Simulation summary

Q: What does DFT-PBEsol give for CaLaO6TaZn [Cm]?
A: The average distance from the Ta site to its 6 nearest neighbors is 1.981 Å.

Task: estimate the AK13 result for O4PbZr [I-4m2].
Answer: computed direct gap Eg,dir 2.510 eV

Task: estimate the DFT-HSE06 result for Zn3SSeTe [Imm2].
Answer: computed Eg 2.1 eV

Task: estimate the DFT-r2SCAN result for BiLiRb2 [Cmcm].
Answer: electron effective mass 0.14 m_e

Q: What does DFT-r2SCAN give for Ti4CuAl3 [P3m1]?
A: The formation enthalpy is -0.1 eV per atom.

Q: What does DFT-PBEsol give for Zr5Ru3 [P4/mmm] (-0.75% uniaxial strain along [110])?
A: The atomic volume is 18 Å3/atom.

In the lab, unstrained CuInMn2Se4 (I-42m) shows a = 5.811, c = 11.574 Å (powder X-ray diffraction).
Task: estimate the DFT-HSE06 result for stannite CuInMn2Se4 (-1.5% (001) biaxial strain).
Answer: lattice constant a 5.779 Å, lattice constant c 12.00 Å, ρ 5.006 g/cm3, mean nearest-neighbour (NN) spacing 2.494 Å, shortest bond length from Mn to its first coordination sphere 2.548 Å and largest Mn–ligand distance in the first coordination shell 2.548 Å

When Si (Ia-3) is measured, the volume is 18.26 Å³/atom (diffraction).
Q: What does PET-OMAD-S (machine-learned potential) give for silicon-III?
A: The atomic volume is 18 Å3/atom.